Simulation summary

- Ir3RuSe8 (R-3): PBEsol formation enthalpy -0.3 eV/atom
- monoclinic Bi2Sb2Se3S3 (Cm): SevenNet-l3i5+D3(BJ) (machine-learned potential) formation enthalpy -0.4 eV/atom
- ilmenite-type MgGeO3 (R-3): PBE (remark: doubtful: the cell isn't fully relaxed) formation enthalpy -2.0 eV/atom; vs lab value: MgGeO3 (phase not stated): formation enthalpy = -1208.3 kJ/mol, or -2.5046 eV/atom (298 K)
- HfSnSe4 (Pc): PBE formation enthalpy -0.7 eV/atom
- tetragonal Y2Sc2InN5 (I4/mmm): PBEsol formation enthalpy -1.5 eV/atom
- FeB-type TiSi: r²SCAN formation enthalpy -0.8 eV/atom; vs lab value: formation enthalpy = -39.2 kcal/mol, or -0.85 eV/atom (orthorhombic)
- pyrite-type PdSe2: optB86b-vdW (remark: doubtful: it includes the strain energy of another functional's geometry) formation enthalpy -0.3 eV/atom
- tetragonal Al4PSbAs2 (I-4): PBEsol formation enthalpy -0.4 eV/atom
- WTi3O8 (C222): PBEsol formation enthalpy -2.8 eV/atom
- hexagonal Mo2CrN3 (P-6m2): MACE-MPA-0 (machine-learned potential) formation enthalpy -0.4 eV/atom
- orthorhombic NaLaTi2O6 (Cmmm): MACE-MPA-0 (machine-learned potential) formation enthalpy -3.2 eV/atom
- In6TeSSe4 (Cm): SevenNet-l3i5+D3(BJ) (machine-learned potential) formation enthalpy -0.5 eV/atom
- Fe2NiB3 (Cmcm): PBE (remark: doubtful: it includes the strain energy of another functional's geometry) formation enthalpy -0.3 eV/atom
- hexagonal Ca3Ag3P2As (P-62m): r²SCAN (remark: doubtful: it includes the strain energy of another functional's geometry) formation enthalpy -0.9 eV/atom
- cubic ordered BaTe0.25Se0.75 (Pm-3m): MACE-MPA-0+D3(BJ) (machine-learned potential) formation enthalpy -2.0 eV/atom
- orthorhombic ThGe2 (Cmmm): r2SCAN+D3(BJ)-ATM (remark: doubtful: it includes the strain energy of another functional's geometry) formation enthalpy -0.7 eV/atom
- WMoO6 (Pmn21): r2SCAN+rVV10 formation enthalpy -2.2 eV/atom
- β-Si3N4 (P63/m): PBEsol+D3 (remark: doubtful: it includes the strain energy of another functional's geometry) formation enthalpy -1.4 eV/atom; vs lab value: formation enthalpy = -828 kJ/mol (powder, 298.15 K, fluorine combustion calorimetry)
- cubic ordered SrSe0.75S0.25 (Pm-3m): r2SCAN+D3(BJ) formation enthalpy -2.4 eV/atom
- CoPt2CuAl8 (Cmmm): AM05 (remark: doubtful: it includes the strain energy of another functional's geometry) formation enthalpy -0.4 eV/atom
- rhombohedral Ga4Al3P7 (R3m): PET-OMAD-S (machine-learned potential) formation enthalpy -0.5 eV/atom
- orthorhombic PtNiGeSi (Pmn21): PBE formation enthalpy -0.5 eV/atom
- ottemannite Sn2S3 (Pnma): PET-OMat-S (machine-learned potential) formation enthalpy -0.4 eV/atom; vs lab value: formation enthalpy = -63 kcal/mol (298 K)
- thortveitite-type Sc2Si2O7: SevenNet-l3i5 (machine-learned potential) formation enthalpy -3.2 eV/atom